Calculated properties

We ran HSE06+D3 on UAs$_{2}$ (uranium diarsenide) (space group P4/nmm, no. 129) (remark: in its own antiferromagnetic order) and found that its magnetization M is 0.00 μB/atom. We ran r²SCANh on alpha-iron(II) orthosilicate (remark: in its own antiferromagnetic order) and found that its magnetization M is 0.00 μB/atom. When Ca$_{4}$GdO(BO$_{3}$)$_{3}$ (calcium gadolinium oxoborate) (space group Cm, no. 8) is calculated with DFT-PBEsol (remark: in its own antiferromagnetic order), the magnetization M is 0.00 μB/atom. When post-perovskite calcium iridate is calculated with DFT-HSE06 (remark: in its own antiferromagnetic order), the magnetization M is 0.00 μB/atom. As measured, it has a saturation moment per atom of 0.008 μB (polycrystal, 5 K, SQUID magnetometry).